formula & symmetry & system & measured & method & remark & result \\
\hline
rhombohedral CuBiF$_{4}$ & R-3m & - & - & r2SCAN meta-GGA & - & electron effective mass 0.90 electron masses \\
trigonal PbSi$_{3}$ & P3m1 & - & - & GGA-PBE & - & density of states within about 0.2 eV of the Fermi level 0.177 states/eV per atom; mean Fermi velocity 3.778 10⁵ m/s \\
cubic GaN & - & uniaxial ε_[111] = +3%, ε$_{⊥}$ = 0 & - & PET-MAD-S 1.6 (machine-learned potential) & - & energy relative to the unstrained cell 12.37 meV/atom; uniaxial stress, positive in tension 11.33 GPa \\
tetragonal Ga$_{2}$AlPAs$_{2}$ & I-4m2 & under biaxial strain of +2% in the (001) plane & - & GFN1-xTB (tight binding) & - & volume 23 Å³ per atom \\
tetragonal InPS$_{4}$ & I-4 & - & band gap 3.44 eV & r2SCAN meta-GGA & - & calculated band gap 2.9 eV \\
rhombohedral ordered Al$_{0.5}$In$_{0.5}$GaS$_{3}$ & R3 & [11-20] axis strained uniaxially by +3% & - & DFT-LDA & - & electron effective mass 0.11 electron masses \\
α-Ti & P6$_{3}$/mmc & - & - & LDA (VWN) & - & density of states within about 0.2 eV of the Fermi level 1.093 states/eV per atom \\
tetragonal Mg$_{5}$Cd$_{2}$O$_{7}$ & I4/mmm & under biaxial strain of +3% in the (001) plane & - & PET-MAD-S 1.6 (machine-learned potential) & - & energy relative to the unstrained cell 15.31 meV/atom; mean in-plane stress, positive in tension 7.029 GPa \\
trigonal Pt$_{3}$S$_{2}$Se$_{4}$ & P-3m1 & [11-20] axis strained uniaxially by +0.75% & - & PBE+D3(BJ) & - & mean transverse strain -0.302 % \\
α-NaAlO$_{2}$ & - & [1-100] axis strained uniaxially by -1% & - & GGA-PBEsol & - & volume 9 Å³ per atom \\
monoclinic PbSi$_{3}$C$_{4}$ & Cm & - & - & GGA-PBE & - & calculated band gap 1.6 eV \\
InS & P-6m2 & on the lattice of InSe & unstrained InS (β, orthorhombic, Pnnm): band gap 2.07 eV (indirect) & HSE06@PBE & - & calculated band gap 1.0 eV \\
cubic LiIrZn$_{2}$ & Fm-3m & - & - & r2SCAN meta-GGA & - & calculated band gap 0.0 eV \\
monoclinic HfTaN & Pm & Pm configuration, 42% heteroatomic pairs & - & MACE-MPA-0 (machine-learned potential) & - & volume 14 Å³ per atom \\
rock-salt GeS & Fm-3m & - & - & MS2 & doubtful: it includes the strain energy of another functional's geometry & energy relative to the Pnma structure 67.90 meV/atom \\
W$_{3}$S$_{5}$Se & - & two-dimensional crystal, uniaxially strained by +2.25% along a shortest lattice vector, transverse dimensions unchanged & - & GGA-PBEsol & doubtful & hole mass (harmonic mean over directions) 0.405 m_e \\
tetragonal CaRuO$_{2}$Se & P4/mmm & at a pressure of 15 GPa & - & GGA-PBEsol & - & density of states within about 0.2 eV of the Fermi level 0.496 states/eV per atom \\
trigonal ordered CoNiSn$_{0.5}$Ge$_{0.5}$ & P3m1 & - & - & SevenNet-l3i5 (machine-learned potential) & - & formation energy -0.1 eV per atom \\
Sn2PbSi5 & Pm & on the lattice of Sn2GeSi5 & - & GGA-PBE & - & calculated band gap 0.0 eV \\
Ta5Nb2Ru7 & P4/mmm & - & - & GGA-PBEsol & - & lattice constant a 3.022 Å; lattice constant c 23.85 Å; density 13.71 g/cm³; mean distance to the nearest neighbour 2.694 Å; shortest distance from Ta to its first shell of neighbours 2.645 Å; longest distance from Ta to its first shell of neighbours 3.420 Å \\
orthorhombic ordered Co$_{2}$Ge$_{0.5}$Si$_{0.5}$ & Pmc2$_{1}$ & ferromagnetically ordered & - & r2SCAN meta-GGA & - & magnetic moment 0.5 μB per atom \\
ScGe2SbTe5 & P3m1 & - & - & r2SCAN+rVV10 & - & hole mass (harmonic mean over directions) 0.119 m_e \\
rhombohedral ordered MnS$_{0.5}$Se$_{0.5}$ & R-3m & - & - & GGA-PBE & - & volume 18 Å³ per atom \\
hexagonal MoReP$_{2}$Cl$_{2}$ & P-6m2 & at a pressure of 1 GPa & - & PBE+D3(BJ) & - & density of states within about 0.2 eV of the Fermi level 0.835 states/eV per atom \\
monoclinic In$_{2}$GeSiO$_{7}$ & Cm & under biaxial strain of +3% in the (001) plane & - & GW (G0W0 from PBE) & - & calculated band gap 4.0 eV \\
BiTeCl & - & two-dimensional crystal & - & SCAN & doubtful & electron affinity 4.1 eV \\
tetragonal La$_{2}$NiGaSb$_{4}$ & P-4m2 & - & - & r2SCAN+rVV10 & - & density of states within about 0.2 eV of the Fermi level 0.366 states/eV per atom \\
tetragonal In$_{2}$AlP$_{2}$As & I-4m2 & - & - & MACE-MPA-0 (machine-learned potential) & - & elastic constant C44 41.45 GPa; Poisson's ratio (Hill average) 0.314; Vickers hardness (empirical estimate) 4.604 GPa; longitudinal speed of sound in a polycrystal 5.111 km/s; transverse speed of sound in a polycrystal 2.663 km/s; elastic Debye temperature 302.1 K \\
zinc-blende Si$_{0.5}$Ge$_{0.5}$ & - & under biaxial strain of +2.4% in the (110) plane & - & PET-OMAD-S (machine-learned potential) & - & energy relative to the unstrained cell 11.98 meV/atom; mean in-plane stress, positive in tension 3.716 GPa \\
Zr2TaNbSi4 & P2/m & +2% biaxial strain in the (100) plane & - & optB88-vdW & - & calculated band gap 0.0 eV \\
tetragonal Fe$_{5}$Pt$_{2}$Ni$_{3}$ & P4/mmm & - & - & GGA-PBEsol & - & lattice constant a 2.592 Å; lattice constant c 17.74 Å; density 11.78 g/cm³; mean distance to the nearest neighbour 2.515 Å; shortest distance from Pt to its first shell of neighbours 2.592 Å; longest distance from Pt to its first shell of neighbours 2.656 Å \\
monoclinic ordered NiSi$_{0.25}$Ge$_{0.75}$ & Pm & uniaxial ε_[100] = +1.5%, ε$_{⊥}$ = 0 & - & DFT-LDA & - & density of states within about 0.2 eV of the Fermi level 0.298 states/eV per atom \\